DFT results

L10 FePt in P4/mmm, +2% uniaxial strain along [100] by MEAM (force field) (remark: without LO-TO splitting) → ω$_{max}$(Γ) 229 cm-1
rhombohedral sodium bismuth titanate in No. 146, lattice fixed to that of NaBiHf$_{2}$O$_{6}$ by r2SCAN meta-GGA (remark: without LO-TO splitting) → ω$_{max}$(Γ) 777 cm-1
tau-MnAl in P4/mmm by MACE-MPA-0 (machine-learned potential) (remark: without LO-TO splitting) → ω$_{max}$(Γ) 296 cm-1
monoclinic niobium diarsenide in No. 12, (100) biaxial strain, ε = +1.5% by GGA-PBEsol (remark: without LO-TO splitting) → ω$_{max}$(Γ) 287 cm-1; vs measured: unstrained NbAs2 (monoclinic, C2/m): highest zone-centre phonon = 300 cm⁻¹ (single crystal, 10 K, polarized Raman scattering)
BeCN2 in I-4m2 by GGA-PBEsol (remark: without LO-TO splitting) → ω$_{max}$(Γ) 2155 cm-1
rhombohedral Hf$_{2}$CTe in No. 166 by GGA-PBEsol (remark: without LO-TO splitting) → ω$_{max}$(Γ) 553 cm-1
cubic GaPdCr$_{4}$S$_{8}$ in No. 216 by PET-OMat-S (machine-learned potential) (remark: without LO-TO splitting) → ω$_{max}$(Γ) 386 cm-1
rhombohedral Ga$_{4}$In$_{3}$P$_{6}$As in No. 160, (0001) biaxial strain, ε = -3% by r2SCAN meta-GGA (remark: without LO-TO splitting) → ω$_{max}$(Γ) 394 cm-1